DFT results

We ran DFT-LDA on a sheet of NiV2O6 [C2/m] (1 layer) (remark: doubtful: it includes the strain energy of another functional's geometry) and found that its formation energy is -2.12 eV per atom.
We ran DFT-LDA on TaNb$_2$Si$_6$ [C222, #21] (remark: doubtful: it includes the strain energy of another functional's geometry) and found that its energy of mixing from TaSi2 and NbSi2 in the P6222 structure is -0.775 meV/atom.
We ran GGA-PBE on a (11-20)-oriented In$_2$CO surface [R3m, #160] (7.4 Å thick film) and found that its electron affinity is 4.70 eV.
When a neutral hafnium-site vacancy (VHf) in a sheet of hafnium(IV) selenide (36-atom supercell at +1% equibiaxial in-plane strain, hafnium-rich environment) is calculated with GGA-PBE (remark: doubtful: it includes the strain energy of another functional's geometry), the formation energy is 6.92 eV.
When a (10-10)-oriented ScHf$_5$ surface [P-62m, #189] (14.3 Å thick film) is calculated with GGA-PBEsol, the work function is 3.29 eV.
When a neutral zinc-site vacancy (VZn) in Hg$_2$ZnS$_3$ [P3m1, #156] (24-atom supercell, referenced to the pure elements) is calculated with PET-OMat-S (machine-learned potential), the formation energy is 3.44 eV.
When antimony replacing silicon (SbSi) in Ti$_2$SiGe [C2/m, #12] (1 out of 7) is calculated with GGA-PBEsol, the substitution energy is 0.57 eV.
We ran GGA-PBEsol on a neutral Sc vacancy in Sc2TiSiO7 [Cm] (33-atom cell, from the pure elements) and found that its formation energy is 14.03 eV.
When ferroelectric LiNbO3 [R3c] is calculated with WC, the formation energy is -2.78 eV per atom. In the lab, it shows a formation enthalpy of -1338 kJ/mol.
We ran GGA-PBEsol on a (100)-oriented La$_3$Sc surface [Imm2, #44] (5.4 Å thick film) and found that its surface energy is 0.95 J/m².
When a sheet of HfSnSe$_2$Te$_2$ [Pm, #6] (layer count 2) is calculated with DFT-LDA, the density of states within about 0.2 eV of the Fermi level is 0.251 states/eV per atom.
When a (100)-oriented molybdenum diarsenide surface [C2/m, #12] (3.9 Å thick film) is calculated with r2SCAN meta-GGA, the mean distance to the nearest neighbour is 2.537 Å, the distance between the film's outermost nuclei is 2.137 Å and the shortest distance between two atoms is 2.532 Å.
When a neutral native iron interstitial (Fe$_{\mathrm{i}}$) in Sr$_2$FeH$_6$ [Fm-3m, #225] (36-atom supercell, referenced to the pure elements) is calculated with GGA-PBEsol (remark: doubtful: it includes the strain energy of another functional's geometry), the formation energy is 2.53 eV.
When a (10-10)-oriented hexagonal close-packed nickel surface (4.3 Å thick film) is calculated with GGA-PBE, the mean distance to the nearest neighbour is 2.422 Å, the distance between the film's outermost nuclei is 2.481 Å and the shortest distance between two atoms is 2.422 Å.
When a (10-10)-oriented W$_2$Ta surface [P-3m1, #164] (15.8 Å thick film) is calculated with GGA-PBEsol, the density of states within about 0.2 eV of the Fermi level is 0.703 states/eV per atom.
When a neutral S vacancy (site 2 of 2) in Pb5S4Se [C2/m] (30-atom cell, from the pure elements) is calculated with GGA-PBE (remark: doubtful: it includes the strain energy of another functional's geometry), the formation energy is 1.87 eV.
We ran HSE06@PBE on a (10-10)-oriented MgLiP surface [P-62m, #189] (17.0 Å thick film) and found that its calculated band gap is 1.14 eV. In experiments on bulk MgLiP (F-43m), the optical gap is 2.43 eV (taken as a direct gap, at an unstated temperature).
When a neutral native scandium interstitial (Sc$_{\mathrm{i}}$) in Sc$_2$InGaO$_6$ [R3, #146] (supercell of 40 atoms) is calculated with GGA-PBE, the calculated widest gap near the Fermi level is 2.587 eV and the calculated gap between filled and empty levels is 0.000 eV.
When a (010)-oriented InGaAlAs$_3$ surface [Imm2, #44] (4.1 Å thick film) is calculated with r2SCAN meta-GGA, the calculated band gap is 1.71 eV.
We ran PET-OMat-S (machine-learned potential) on neutral antisite niobium on the titanium sublattice (NbTi) in TiNbSi$_4$ [Amm2, #38] (30-atom supercell, referenced to the pure elements) and found that its formation energy is 0.43 eV.
When TaSn$_3$Se$_8$ [C2/m, #12] is calculated with optB86b-vdW (remark: doubtful), the density of states within about 0.4 eV of the Fermi level is 0.305 states/eV per atom.
When Sr$_6$SiGeO$_2$ [Imm2, #44] is calculated with MACE-MPA-0+D3(BJ) (machine-learned potential), the formation energy is -1.52 eV per atom.
When Na$_3$SbSe$_2$S$_2$ [Fmm2, #42] is calculated with PET-OMat-S (machine-learned potential), the shear modulus (Hill average) is 8.75 GPa, the Young's modulus (Hill average) is 22.37 GPa, the highest zone-centre vibration of the computed cell is 364.0 cm⁻¹, the Poisson's ratio (Hill average) is 0.278, the longitudinal speed of sound in a polycrystal is 2.931 km/s and the transverse speed of sound in a polycrystal is 1.624 km/s.
We ran r2SCAN meta-GGA on a (001)-oriented CoNiAl$_2$ surface [P2$_1$, #4] (9.1 Å thick film) and found that its density of states within about 0.2 eV of the Fermi level is 0.568 states/eV per atom.
We ran PBE+D3(BJ) on a sheet of V$_2$O$_2$ClBr [Pmm2, #25] (1L) (remark: doubtful) and found that its work function is 4.91 eV.
We ran SCC-DFTB (tight binding) on a neutral native silicon interstitial (Si$_{\mathrm{i}}$) in elemental silicon-II (32-atom supercell, referenced to the pure elements) and found that its formation energy is 2.72 eV.
When a (11-20)-oriented hcp hafnium metal surface (9.6 Å thick film) is calculated with optB88-vdW (remark: doubtful: it includes the strain energy of another functional's geometry), the surface energy is 2.09 J/m².
We ran GGA-PBE on Fe2ScIn3S8 [R-3m] and found that its calculated band gap is 0.00 eV.
When a (10-10)-oriented ScInN$_2$ surface [R-3m, #166] (3.8 Å thick film) is calculated with HSE06 hybrid DFT, the electron affinity is 3.58 eV.
When the (110) surface of SrCaPCl [P4/mmm] (6.1 Å film) is calculated with PBEsol+D3(BJ), the ionization energy is 3.65 eV.
When InAl$_2$GaO$_6$ [Cm, #8] is calculated with SevenNet-0 (machine-learned potential), the transverse speed of sound in a polycrystal is 3.556 km/s and the elastic Debye temperature is 527.9 K.
When chlorine replacing tellurium (ClTe) (next to 3 Sb) in a sheet of GeSb$_2$SeTe$_3$ (1 out of 12) is calculated with GGA-PBEsol (remark: doubtful), the net spin moment of the cell is 0.306 μB and the largest spin moment on one atom is 0.013 μB.